When Li6NBr3 [Fm-3m] (pressurized to 4 GPa) is calculated with SevenNet-0 (machine-learned potential), the V/N is 16.3 Å3/atom. Experimentally, Li6NBr3 (Fm-3m) at ambient pressure has a volume of 17.59 Å³/atom (diffraction).

We ran PBE on Na4AuTl3 [P-4m2] and found that its V/N is 26.0 Å3/atom.

When TiHf2NbSi8 [Pmm2] is calculated with MACE-MPA-0 (machine-learned potential), the V/N is 15.4 Å3/atom.

When Re2Se4Cl5 [P1] is calculated with r2SCAN+rVV10, the V/N is 27.2 Å3/atom.

We ran optB88-vdW on GaS [P63/mmc] (started as wurtzite) and found that its V/N is 23.0 Å3/atom.

When Si5CGe4 [R3m] (+2% biaxial strain in the (0001) plane) is calculated with SevenNet-0 (machine-learned potential), the V/N is 20.0 Å3/atom.

When Ca3TiCAs2 [P-6m2] is calculated with r²SCAN, the V/N is 23.1 Å3/atom.

When Mg4SnSiO8 [F-43m] is calculated with PBE+D3(BJ), the V/N is 10.5 Å3/atom.

When stannite Cu2HgSnSe4 [I-42m] is calculated with MACE-MPA-0 (machine-learned potential), the V/N is 25.5 Å3/atom. In the lab, Cu2HgSnSe4 (I-42m) shows a volume of 24.25 Å³/atom (diffraction).

When B2 ScRu [Pm-3m] (+0.75% biaxial strain in the (001) plane) is calculated with PBE, the V/N is 16.7 Å3/atom. When unstrained ScRu (Pm-3m) is measured, the volume is 16.43 Å³/atom (diffraction).

When Ni3Sn2Sb2 [C2/m] (-1% biaxial strain in the (001) plane) is calculated with PBE, the V/N is 18.5 Å3/atom.

When rorisite (CaFCl) [P4/nmm] (at 10 GPa) is calculated with r2SCAN+rVV10, the V/N is 15.0 Å3/atom. Experimentally, CaFCl (P4/nmm) at ambient pressure has a volume of 17.23 Å³/atom (diffraction).